Simulation summary

HfZr₂Pt₄Bi₄ in I4̄2m, no. 121, +3.38% shear strain between [100] and [001] by HSE06 → calculated band gap 0.62 eV
Co₄InSn₂Sb in I4/mmm, no. 139 by HSE06 → calculated band gap 0.00 eV
GdIn₂ in P6/mmm, no. 191 by SCAN+rVV10 → calculated band gap 0.00 eV
BaOsGeO6 in P312 by HSE06 → calculated band gap 1.50 eV
Ni₄Cu₃Zn in I4/mmm, no. 139 by LDA → calculated band gap 0.00 eV
Sn₈Si₇C in R3m, no. 160, at 4 GPa by HSE12 → calculated band gap 0.00 eV
Ba₃Ga₂O₆ in I4/mmm, no. 139, at 5 GPa by HSE06 → calculated band gap 2.58 eV
rhombohedral Bi2Se3 in R-3m, +3% uniaxial strain along [1-100], other dimensions held by HSE06+D3 → calculated band gap 0.91 eV [measured: unstrained Bi2Se3 (tetradymite, R-3m): band gap = 0.27 eV (298 K)]
In₂Ga₇ in P3̄1m, no. 162 by WC → calculated band gap 0.00 eV
LiMnN in Pmn2₁, no. 31, on the lattice of LiFeN by GGA-PBEsol → calculated band gap 0.00 eV
LiCd₂AlSe₄ in I4̄, no. 82 by sX-LDA → calculated band gap 2.47 eV
Ti₄Mo₃ in I4/mmm, no. 139, on the lattice of V4Mo3 by N12 → calculated band gap 0.00 eV
Ti₃Pd₂PtGe₂Si in Amm2, no. 38 by HSE06 → calculated band gap 0.00 eV
Pd₂AuCoSn₄ in P3̄m1, no. 164 by LDA (VWN) → calculated band gap 0.00 eV
TaPt₂Pd in Pmmn, no. 59, +1.6% biaxial strain in the (001) plane by HSE06 → calculated band gap 0.00 eV
ZrNi2P2 in I4/mmm by PBEsol+DMFT → calculated band gap 0.00 eV
Bi2SbTe3 in P-3m1, -4.5% uniaxial strain along [0001], other dimensions held by r²SCAN+D4 → calculated band gap 0.00 eV
CsRb₂AsO₄ in I4̄2m, no. 121 by vdW-DF-cx → calculated band gap 3.27 eV
PbMg₂ZnTe₄ in Pmm2, no. 25 by AM05 → calculated band gap 1.11 eV
Ag₃NbSeTe₃ in R3m, no. 160, Cm order with 50% unlike pairs by GGA-PBEsol → calculated band gap 0.95 eV
Sc₂Si₂O₇ (scandium pyrosilicate) in Fd3̄m, no. 227, on the lattice of Sc2Ti2O7 by r²SCAN0 → calculated band gap 6.16 eV
Co₄Ni₃Ga in I4/mmm, no. 139 by PBEsol+DMFT → calculated band gap 0.00 eV
MgCd₇SeTe₇ in Pmm2, no. 25 by M06 → calculated band gap 1.97 eV
BaBi₂HfO₆ in R3, no. 146 by r²SCAN → calculated band gap 3.34 eV
CO₂ (carbon dioxide) in Pbcn, no. 60 by HSE06+D3 → calculated band gap 8.33 eV
MnPt4Fe5 in P4/m by r²SCAN → calculated band gap 0.00 eV
chrysene (C₁₈H₁₂), at 1 GPa by HSE06+D3 → calculated band gap 3.08 eV [measured: C18H12 (C2/c) at ambient pressure: optical gap = 3.3 eV (20 K, transmission EELS)]
C3H7PO2 in P-1 by rVV10 → calculated band gap 4.00 eV
Mg₂Sn₄Se₅Te in P3m1, no. 156 by HSE06 (remark: doubtful) → calculated band gap 0.25 eV
MnP-type ruthenium monophosphide by PBEsol+DMFT → calculated band gap 0.00 eV
Ga₈Te₅Se₃ in Pm, no. 6, Pm order with 53% unlike pairs by B3PW91 → calculated band gap 1.57 eV
HfZrO₄ (hafnium zirconate) in Cmmm, no. 65 by r²SCAN → calculated band gap 4.14 eV